hybrid DFT (HSE06) predicts that Zn2HgO3 [R-3m] has a calculated VBM–CBM gap of 2.12 eV.

DFT-PBEsol predicts that CsRb3K2As2 [P3m1] (at 2 GPa) has a volume per atom of 35.7 Å³/atom.

rVV10 predicts that NbWO4 [P2/m] has an average distance from the O site to its 3 nearest neighbors of 2.085 angstrom.

MACE-MPA-0 (machine-learned potential) gives CaMg3H4As4 [P2] a B0 of 32 GPa.

DFT (LDA) gives ordered MnAlSi0.75Ge0.25 [#107] (remark: doubtful: it includes the strain energy of another functional's geometry) a formation enthalpy of -0.26 eV atom⁻¹.

LDA (VWN) gives YTiF6 [#225] a density of states within about 0.2 eV of the Fermi energy of 0.875 states/eV per atom, a degree of spin polarisation around EF of 100 % and a largest single-site spin moment (m_max) of 0.769 Bohr magnetons.

DFT (r2SCAN) predicts that Ir2NiGa [#123] has a θD from elastic constants of 348.2 K.

PET-OMat-S (machine-learned potential) gives Al3B2As5 [#160] (under biaxial strain of +1.2% in the (10-10) plane) a lowest zone-centre optic mode frequency (negative when imaginary) of 54.12 cm⁻¹.

HISS predicts that ordered GaAs0.5Sb0.5 [#156] (uniaxially strained by +2.4% along [11-20]) has a calculated Eg (direct) of 0.371 eV, a strain energy per atom of 5.460 meV atom⁻¹ and a uniaxial stress (+ tensile, − compressive) of 2.775 GPa. Measurements on unstrained GaAs0.5Sb0.5 (alloy, F-43m) find a band gap of 0.81 eV.

PET-MAD-S 1.6 (machine-learned potential) gives CaAuAs [P-6m2] (+3% uniaxial strain along [1-100]) a strain energy per atom of 4.940 meV atom⁻¹ and a uniaxial stress (+ tensile, − compressive) of 2.298 GPa.

DFT (r2SCAN) predicts that LiSrSb [#187] has a volume per atom of 28.8 Å³/atom. Experiment gives LiSrSb (Pnma) a volume of 27.29 Å³/atom (diffraction).

MS0 predicts that CaPdAlSi2 [I-4m2] (+2.4% biaxial strain in the (100) plane) has a density of states within about 0.2 eV of the Fermi energy of 0.212 states/eV per atom, a strain energy per atom of 12.96 meV atom⁻¹ and a half-trace of the in-plane stress tensor (compression negative) of 4.732 GPa.

DFT (LDA) predicts that Cu3SeF2 [#71] has a density of states within about 0.2 eV of the Fermi energy of 0.286 states/eV per atom.

hybrid DFT (HSE06) predicts that Li2LaBiTe4 [#10] has a calculated Eg (direct) of 1.985 eV.

DFT-PBEsol predicts that Zr3TiS8 [R-3m] has a formation enthalpy of -1.52 eV atom⁻¹.

DFT (r2SCAN) gives Ba2Sb2Se5 [#14] a CBM effective mass of 0.51 m0.